Simulation summary

r²SCAN+rVV10 run on Be2TeS in No. 122 finished: bulk modulus = 77 GPa
r2SCAN meta-GGA run on Ta6AlSb (tantalum aluminum antimonide) in No. 200 finished: net magnetic moment = 0.0 μB per atom
derived from r²SCAN and from the RPA on the volume (on r²SCAN's orbitals) run on Cs5AgO2Te in No. 123 finished: shrinkage by the RPA = 1.9 %
r2SCAN meta-GGA run on ScMn2B2 (scandium manganese boride) in No. 139 finished: largest atomic moment = 2.44 μB, magnetisation = 0.00 T, size of the spin polarisation at Fermi level = 0.00 %, lead of parallel spins over the best other order = -184 meV per magnetic atom
r2SCAN meta-GGA run on CaCu5-type YCu5 finished: volume = 15 Å³ per atom [measured: volume 14.81 Å³/atom (diffraction)]
r²SCAN+U+rVV10 run on CoAs2O6 in No. 162 finished: theoretical band gap = 3.1 eV
r2SCAN meta-GGA run on LaThH4 in I41/amd finished: bulk modulus = 80 GPa
r²SCAN+rVV10 run on CuInSiTe4 in No. 82 finished: formation energy = -0.2 eV per atom
r²SCAN+U run on CaVSi2O6 in No. 15 finished: bulk modulus = 117 GPa
PBEsol+DMFT at 600 K with a fixed double counting run on Fe-Ni compound Fe5Ni7 in No. 12 finished: magnetic ions' share of the states at the poorer edge of the gap by DMFT, taken as 0 if there is no gap or a wide band sets it = 0.00 %, mean lasting moment of the Fe atoms by DMFT = 2.19 μB
HSE06 hybrid DFT run on GeSeS in No. 14 finished: theoretical least direct gap = 3.07 eV
HSE06 hybrid DFT run on Gd3YO6 (gadolinium yttrium oxide) in No. 148 finished: Young's modulus in HSE06 = 160 GPa, shear modulus in HSE06 = 61 GPa, bulk modulus in HSE06 = 142 GPa, Young's modulus over density = 22.9 GPa cm³/g
r2SCAN meta-GGA run on LaB4 (lanthanum tetraboride) in No. 127 finished: density = 5.39 g/cm³, energy above competing phases = -28 meV/atom, cohesive energy = 6.36 eV/atom, states at Fermi level = 0.11 per eV per atom [measured: density 5.39 g/cm³ (X-ray lattice parameters)]
r²SCAN+rVV10 run on (12-30)-oriented hexagonal yttrium(III) hydroxide surface finished: surface energy = 0.6 J/m²
r2SCAN meta-GGA run on ThNbC2 (thorium niobium carbide) in No. 166 finished: density = 9.95 g/cm³, energy above competing phases = 119 meV/atom, cohesive energy = 7.32 eV/atom, states at Fermi level = 0.36 per eV per atom
r²SCAN+rVV10 run on SrSbF5 in No. 57 finished: formation energy = -3.3 eV per atom
r²SCAN+U+rVV10 run on FeWO4Cl in No. 129 finished: shear modulus = 18 GPa, Young's modulus = 49 GPa
a calculation of the electrons' pair interaction (RPA screening on LDA's bands, with Morel-Anderson retardation) run on Y-Pd compound Y3Pd in No. 62 finished: Coulomb repulsion μ* for phonons of 25 meV = 0.15
r²SCAN+rVV10 run on Tl2HgSnSe4 in I-42m finished: theoretical least direct gap = 0.95 eV [measured: band gap 1.26 eV]
r2SCAN meta-GGA run on Hf-Ni-Al compound Hf2NiAl3 in No. 166 finished: density = 8.53 g/cm³, energy above competing phases = 11 meV/atom, cohesive energy = 5.28 eV/atom, states at Fermi level = 0.32 per eV per atom
r2SCAN meta-GGA run on Zr4CoN2 (zirconium cobalt nitride) in No. 63 finished: theoretical band gap = 0.0 eV
r²SCAN+DMFT at 600 K with a fixed double counting, paramagnetic run on gamma titanium aluminide finished: paramagnet's gap by DMFT = 0.0 eV, mass enhancement by DMFT = 1.25, electronic heat capacity coefficient γ by DMFT, per formula unit = 4.8 mJ/(mol K²), largest instantaneous local moment along one axis by DMFT = 1.63 μB, paramagnet's largest lasting local moment along one axis by DMFT = 0.24 μB [measured: TiAl (phase not stated): band gap 0 eV (metallic, no gap)]
r2SCAN meta-GGA run on Gd-Hg compound GdHg3 in No. 194 finished: volume = 24 Å³ per atom
diffusion Monte Carlo on cohesion (with LDA's fixed nodes, against r²SCAN) run on CdSc2O4 in Fd-3m finished: correction by diffusion Monte Carlo to the cohesive energy = -0.09 eV per atom